First-principles data

C3H9ClSi (P21/m) was studied in HSE06+D3, where its shortest distance from H to its first shell of neighbours equals 1.090 Å and its longest distance from H to its first shell of neighbours equals 1.093 Å.

Within DFT-HSE06, SnMg4SiO8 (P3m1) is found to have a computed band gap of 4.84 eV.

Within r2SCAN+rVV10, C7H5NO5 (P-1) (-0.8% biaxial strain in the (100) plane) is found to have a hole mass (harmonic mean over directions) of 3.223 m_e, an energy relative to the unstrained cell of 0.100 meV/atom and a mean in-plane stress, positive in tension of -0.220 GPa.

Li2Pb2Se3 (C2/m) (on the lattice of Li2Sn2Se3) was studied in sX-LDA, where its computed band gap equals 0.32 eV.

Within DFT-PBEsol, iridium monoboride (Cmcm) is found to have a volume of 11.1 Å³/atom.

RuTa (P4/mmm) was studied in TPSS, where its volume equals 15.8 Å³/atom. When RuTa (P4/mmm) is measured, the volume is 15.37 Å³/atom (diffraction).

NiCoCaGe2 (P42/mmc) was studied in DFT-PBEsol, where its formation energy equals -0.54 eV/atom.

Zn3Pt5 (Cmmm) was studied in DFT-r2SCAN, where its lattice constant a equals 7.388 Å, its lattice constant b equals 7.945 Å, its lattice constant c equals 3.972 Å, its density equals 16.69 g/cm³, its mean distance to the nearest neighbour equals 2.669 Å and its shortest distance from Pt to its first shell of neighbours equals 2.601 Å.

Within DFT-HSE06, InMo3Cr2V6 (Immm) (P = 9 GPa) is found to have a density of states within about 0.4 eV of the Fermi level of 0.533 states/eV per atom.

ScInGaTiO6 (R3) was studied in r2SCAN+rVV10, where its formation energy equals -2.72 eV/atom.

Within GW (G0W0 from HSE06), Al3SbO7 (R3m) (lattice parameters set to Al3PO7 values) is found to have a computed smallest direct gap of 4.865 eV.

CoRh2Mo (Cmcm) was studied in DFT-PBEsol, where its volume equals 13.0 Å³/atom.

Cr2Ti2HfN5 (R3m) (ordered R3m structure with 10% unlike-atom pairs) was studied in HSEsol (remark: not the ground state), where its net magnetic moment equals 0.46 μB/atom.

Ni5Zn (P-62m) was studied in MACE-MPA-0 (machine-learned potential), where its elastic constant C44 equals 56.45 GPa, its Poisson's ratio (Hill average) equals 0.326, its longitudinal speed of sound in a polycrystal equals 5.480 km/s, its transverse speed of sound in a polycrystal equals 2.784 km/s and its elastic Debye temperature equals 414.1 K.

TaBi2PO10 (Fmmm) (at 8 GPa) was studied in DFT-r2SCAN, where its density of states within about 0.4 eV of the Fermi level equals 0.237 states/eV per atom.

Mo2VReS8 (Imm2) (+1.2% biaxial strain in the (010) plane) was studied in rev-vdW-DF2, where its computed smallest direct gap equals 0.966 eV.

Within r2SCAN+SOC, In4Rh2IrBa (R-3m) (biaxial ε_∥ = +3%, (11-20) plane) is found to have a density of states within about 0.2 eV of the Fermi level of 0.542 states/eV per atom.

Within DFT-r2SCAN, Pb4S3Te (Amm2) is found to have a computed band gap of 0.68 eV.

Within PET-OMAD-S (machine-learned potential), Ti3MoAl2 (P-3m1) is found to have a bulk modulus of 135 GPa.

C4F6 (R-3m) (+3% biaxial strain in the (0001) plane) was studied in DFT (LDA), where its computed smallest direct gap equals 6.073 eV.

CrCsTe2 (R3m) was studied in MACE-MPA-0 (machine-learned potential), where its lowest optical phonon at the zone centre (negative if imaginary) equals 53.31 cm⁻¹.

Within PBEsol+SOC, Co4EuAs3 (P4/mmm) is found to have a density of states within about 0.2 eV of the Fermi level of 0.752 states/eV per atom, a largest spin moment on one atom of 6.466 μB and a largest orbital moment on one atom, in size of 0.315 μB.

Ga2Ba3O6 (I4/mmm) was studied in SevenNet-l3i5+D3(BJ) (machine-learned potential) (remark: without LO-TO splitting), where its highest zone-center phonon frequency equals 589 cm-1.

Within SevenNet-l3i5 (machine-learned potential), Cd4Co3Fe (P4/mmm) (remark: doubtful: it relaxed to a cell whose proportions differ from the given one's by over 8%; without LO-TO splitting) is found to have a highest zone-center phonon frequency of 214 cm-1.